Computed values

[CHGNet 0.3.0 (machine-learned potential)] cadmium selenochromite spinel: volume per atom = 23 Å³ per atom; vs experiment: volume = 22.07 Å³/atom (diffraction)
[LDA] AgLi4F5 (R-3m), under biaxial strain of +3% in the (0001) plane: volume per atom = 9 Å³ per atom